Co3(BO3)(PO4) (Cm): theory against experiment

Volume
- lab: 11.00 Å³/atom (diffraction)
- calculated, r2SCAN+U: 11.05 Å³/atom